Computed values

[HSEsol] EuCo₂Ge₂ (No. 139): average volume per atom = 16 Å³/atom
[vdW-DF3-opt2] WMoSe₃Te (No. 156): average volume per atom = 22 Å³/atom
[DFT (PBEsol)] Ag2NiCu (P4/mmm): average volume per atom = 14 Å³/atom
[SOGGA] Fr2Li3IBr4 (Cm): average volume per atom = 32 Å³/atom
[HISS] Sr2LaBiO6 (R-3): average volume per atom = 16 Å³/atom
[DFT (LDA)] TiN (No. 189): average volume per atom = 10 Å³/atom [experiment: TiN (Fm-3m): volume 9.51 Å³/atom (diffraction)]
[CAM-B3LYP] Rb₂HfBr₄I₂ (No. 12): average volume per atom = 41 Å³/atom
[DFT (r2SCAN)] InGaAl₂Sb₃As (No. 8): average volume per atom = 23 Å³/atom
[DFT (PBEsol)] Li₂AcGaSe₃S (No. 8): average volume per atom = 22 Å³/atom
[DFT (r2SCAN)] Zr₄BN₃ (No. 221): average volume per atom = 13 Å³/atom
[r2SCAN+SOC] Sc₂ZrAlC (No. 123): average volume per atom = 18 Å³/atom
[hybrid DFT (HSE06)] HgGa₄As₄Te (No. 160): average volume per atom = 25 Å³/atom
[rSCAN] cubic CaFeO₃: average volume per atom = 11 Å³/atom
[PET-OMat-S (machine-learned potential)] Hf₄Nb₄MgIn (No. 65): average volume per atom = 20 Å³/atom
[SevenNet-0 (machine-learned potential)] TaMo (No. 38): average volume per atom = 17 Å³/atom
[r2SCAN+D3(BJ)] ReMo₂S₄SeTe (No. 8): average volume per atom = 19 Å³/atom